When K2TaVO6 in Fm-3m is calculated with DFT-PBEsol, the Poisson's ratio from the Hill-averaged bulk and shear moduli is 0.254, the longitudinal sound speed in the polycrystalline material is 7.767 km s⁻¹, the transverse sound velocity v<sub>t</sub> of the polycrystalline aggregate is 4.458 km s⁻¹ and the Debye temperature Θ<sub>D</sub> from the average sound velocity is 649.6 K.
When Ba<sub>2</sub>PbTiO<sub>6</sub> in Fm-3m is calculated with DFT-PBE, the Poisson's ratio from the Hill-averaged bulk and shear moduli is 0.252, the longitudinal sound speed in the polycrystalline material is 5.726 km s⁻¹, the transverse sound velocity v<sub>t</sub> of the polycrystalline aggregate is 3.299 km s⁻¹ and the Debye temperature Θ<sub>D</sub> from the average sound velocity is 446.8 K.
When rock-salt SrS in Fm-3m is calculated with DFT-PBE, the Poisson's ratio from the Hill-averaged bulk and shear moduli is 0.229, the longitudinal sound speed in the polycrystalline material is 5.072 km s⁻¹, the transverse sound velocity v<sub>t</sub> of the polycrystalline aggregate is 3.007 km s⁻¹ and the Debye temperature Θ<sub>D</sub> from the average sound velocity is 327.0 K.
When cubic HfO2 in Fm-3m is calculated with DFT (LDA), the Poisson's ratio from the Hill-averaged bulk and shear moduli is 0.310, the longitudinal sound speed in the polycrystalline material is 6.381 km s⁻¹, the transverse sound velocity v<sub>t</sub> of the polycrystalline aggregate is 3.346 km s⁻¹ and the Debye temperature Θ<sub>D</sub> from the average sound velocity is 510.6 K. When HfO2 (P21/c) is measured, the Debye temperature is 484 K (polycrystal, from elastic constants, from sonic-resonance elastic moduli). When HfO2 (phase not stated) is measured, the Poisson's ratio is 0.25 (bulk value).
When cuprite (Cu<sub>2</sub>O) is calculated with PBEsol+SOC, the Poisson's ratio from the Hill-averaged bulk and shear moduli is 0.479, the longitudinal sound speed in the polycrystalline material is 4.681 km s⁻¹, the transverse sound velocity v<sub>t</sub> of the polycrystalline aggregate is 0.930 km s⁻¹ and the Debye temperature Θ<sub>D</sub> from the average sound velocity is 136.2 K. In the lab, it shows a Poisson's ratio of 0.455 (Cu2O type, Hill average from single-crystal elastic constants, ultrasonic pulse), a longitudinal speed of sound of 4.5 km/s (single crystal) and a Debye temperature of 188 K (cuprite, 298 K).
When rock-salt KBr is calculated with PBE+D3(BJ), the Poisson's ratio from the Hill-averaged bulk and shear moduli is 0.278, the longitudinal sound speed in the polycrystalline material is 3.125 km s⁻¹, the transverse sound velocity v<sub>t</sub> of the polycrystalline aggregate is 1.732 km s⁻¹ and the Debye temperature Θ<sub>D</sub> from the average sound velocity is 175.1 K. Experimentally, KBr (Fm-3m) has a Poisson's ratio of 0.3 (rocksalt), a longitudinal speed of sound of 3.051 km/s (rock salt, single crystal, 300 K, Hill average of single-crystal constants, ultrasonic pulse), a transverse speed of sound of 1.7 km/s (at 298 K) and a Debye temperature of 173 K (0 K).
When GaP is calculated with DFT-PBE, the Poisson's ratio from the Hill-averaged bulk and shear moduli is 0.227, the estimated Vickers hardness (empirical correlation) is 7.732 GPa, the longitudinal sound speed in the polycrystalline material is 6.008 km s⁻¹, the transverse sound velocity v<sub>t</sub> of the polycrystalline aggregate is 3.572 km s⁻¹ and the Debye temperature Θ<sub>D</sub> from the average sound velocity is 427.9 K. Experiment gives GaP (F-43m) a Poisson's ratio of 0.307 (zincblende), a Knoop hardness of 8.24 GPa, a longitudinal speed of sound of 6.33 km/s, a transverse speed of sound of 3.75 km/s and a Debye temperature of 450 K (zincblende).
When Ca6BiSiN2 in Fm-3m is calculated with DFT (LDA), the Poisson's ratio from the Hill-averaged bulk and shear moduli is 0.202, the longitudinal sound speed in the polycrystalline material is 5.814 km s⁻¹, the transverse sound velocity v<sub>t</sub> of the polycrystalline aggregate is 3.553 km s⁻¹ and the Debye temperature Θ<sub>D</sub> from the average sound velocity is 421.8 K.
When zinc-blende BP is calculated with LAK, the Poisson's ratio from the Hill-averaged bulk and shear moduli is 0.102, the estimated Vickers hardness (empirical correlation) is 27.46 GPa, the longitudinal sound speed in the polycrystalline material is 11.82 km s⁻¹, the transverse sound velocity v<sub>t</sub> of the polycrystalline aggregate is 7.868 km s⁻¹ and the Debye temperature Θ<sub>D</sub> from the average sound velocity is 1125 K. In the lab, it shows a Poisson's ratio of 0.19, a microindentation hardness of 37 GPa (sphalerite, low-temperature form) and a Debye temperature of 985 K.
When Y<sub>3</sub>InO in Pm-3m is calculated with r²SCAN+rVV10, the Poisson's ratio from the Hill-averaged bulk and shear moduli is 0.253, the longitudinal sound speed in the polycrystalline material is 5.100 km s⁻¹, the transverse sound velocity v<sub>t</sub> of the polycrystalline aggregate is 2.934 km s⁻¹ and the Debye temperature Θ<sub>D</sub> from the average sound velocity is 348.8 K.
When cubic Mg<sub>2</sub>Ge is calculated with DFT (LDA), the Poisson's ratio from the Hill-averaged bulk and shear moduli is 0.185, the longitudinal sound speed in the polycrystalline material is 6.065 km s⁻¹, the transverse sound velocity v<sub>t</sub> of the polycrystalline aggregate is 3.771 km s⁻¹ and the Debye temperature Θ<sub>D</sub> from the average sound velocity is 447.9 K. Measurements on Mg2Ge (Fm-3m) find a Debye temperature of 488 K.
When CsBaI3 in Pm-3m (on the lattice of CsPbI3) is calculated with DFT-PBE, the Poisson's ratio from the Hill-averaged bulk and shear moduli is 0.380.
When C in Fd-3m is calculated with WC, the Poisson's ratio from the Hill-averaged bulk and shear moduli is 0.076, the estimated Vickers hardness (empirical correlation) is 77.20 GPa, the longitudinal sound speed in the polycrystalline material is 17.92 km s⁻¹, the transverse sound velocity v<sub>t</sub> of the polycrystalline aggregate is 12.14 km s⁻¹ and the Debye temperature Θ<sub>D</sub> from the average sound velocity is 2201 K. Experiment gives C (Fd-3m) a Poisson's ratio of 0.07 (diamond, CVD), a Knoop hardness of 8000 kgf/mm² (diamond, natural), a longitudinal speed of sound of 18.3 km/s (diamond, average longitudinal velocity), a transverse speed of sound of 12300 m/s (diamond) and a Debye temperature of 1860 K (diamond, approximate).
We ran DFT-r2SCAN on Ag3NbS4 in P-43m and found that its Poisson's ratio from the Hill-averaged bulk and shear moduli is 0.302, its longitudinal sound speed in the polycrystalline material is 3.159 km s⁻¹, its transverse sound velocity v<sub>t</sub> of the polycrystalline aggregate is 1.683 km s⁻¹ and its Debye temperature Θ<sub>D</sub> from the average sound velocity is 185.2 K.
When MoV<sub>2</sub> in Fd-3m is calculated with DFT-PBE, the Poisson's ratio from the Hill-averaged bulk and shear moduli is 0.337, the longitudinal sound speed in the polycrystalline material is 6.427 km s⁻¹, the transverse sound velocity v<sub>t</sub> of the polycrystalline aggregate is 3.184 km s⁻¹ and the Debye temperature Θ<sub>D</sub> from the average sound velocity is 437.9 K.
We ran DFT-r2SCAN on RuSi in P2<sub>1</sub>3 (lattice parameters set to CoSi values) and found that its Poisson's ratio from the Hill-averaged bulk and shear moduli is 0.334, its longitudinal sound speed in the polycrystalline material is 9.319 km s⁻¹, its transverse sound velocity v<sub>t</sub> of the polycrystalline aggregate is 4.654 km s⁻¹ and its Debye temperature Θ<sub>D</sub> from the average sound velocity is 709.3 K.
We ran DFT-PBE on rutile VO<sub>2</sub> and found that its Poisson's ratio from the Hill-averaged bulk and shear moduli is 0.279, its longitudinal sound speed in the polycrystalline material is 9.101 km s⁻¹, its transverse sound velocity v<sub>t</sub> of the polycrystalline aggregate is 5.041 km s⁻¹ and its Debye temperature Θ<sub>D</sub> from the average sound velocity is 777.6 K. Experimentally, VO2 (phase not stated) has a Debye temperature of 700 K (powder, calorimetric, from heat capacity at 150 K, insulating phase).
We ran DFT-PBEsol on Ba3PbO in Pm-3m (on the lattice of Sr3PbO) and found that its Poisson's ratio from the Hill-averaged bulk and shear moduli is 0.293, its longitudinal sound speed in the polycrystalline material is 4.195 km s⁻¹, its transverse sound velocity v<sub>t</sub> of the polycrystalline aggregate is 2.271 km s⁻¹ and its Debye temperature Θ<sub>D</sub> from the average sound velocity is 251.9 K.
When Mg<sub>3</sub>Hg in Pm-3m (lattice parameters set to Mg<sub>3</sub>In values) is calculated with DFT-PBEsol, the Poisson's ratio from the Hill-averaged bulk and shear moduli is 0.308, the longitudinal sound speed in the polycrystalline material is 3.240 km s⁻¹, the transverse sound velocity v<sub>t</sub> of the polycrystalline aggregate is 1.706 km s⁻¹ and the Debye temperature Θ<sub>D</sub> from the average sound velocity is 202.5 K.
When Tl2TeCl6 in Fm-3m is calculated with DFT (LDA), the Poisson's ratio from the Hill-averaged bulk and shear moduli is 0.332, the longitudinal sound speed in the polycrystalline material is 2.825 km s⁻¹, the transverse sound velocity v<sub>t</sub> of the polycrystalline aggregate is 1.416 km s⁻¹ and the Debye temperature Θ<sub>D</sub> from the average sound velocity is 160.8 K.
We ran DFT (LDA) on Si7C in P-43m and found that its Poisson's ratio from the Hill-averaged bulk and shear moduli is 0.224, its estimated Vickers hardness (empirical correlation) is 11.67 GPa, its longitudinal sound speed in the polycrystalline material is 9.171 km s⁻¹, its transverse sound velocity v<sub>t</sub> of the polycrystalline aggregate is 5.468 km s⁻¹ and its Debye temperature Θ<sub>D</sub> from the average sound velocity is 704.2 K.
We ran DFT-r2SCAN on ThRu2 in Fd-3m and found that its Poisson's ratio from the Hill-averaged bulk and shear moduli is 0.476, its longitudinal sound speed in the polycrystalline material is 3.871 km s⁻¹, its transverse sound velocity v<sub>t</sub> of the polycrystalline aggregate is 0.822 km s⁻¹ and its Debye temperature Θ<sub>D</sub> from the average sound velocity is 105.6 K.
When L12 AuAg<sub>3</sub> in Pm-3m is calculated with DFT-PBEsol, the Poisson's ratio from the Hill-averaged bulk and shear moduli is 0.376, the longitudinal sound speed in the polycrystalline material is 3.723 km s⁻¹, the transverse sound velocity v<sub>t</sub> of the polycrystalline aggregate is 1.662 km s⁻¹ and the Debye temperature Θ<sub>D</sub> from the average sound velocity is 218.5 K.
When CsPbI<sub>3</sub> in Pm-3m (lattice parameters set to CsPbBr<sub>3</sub> values) is calculated with DFT-r2SCAN, the Poisson's ratio from the Hill-averaged bulk and shear moduli is 0.348.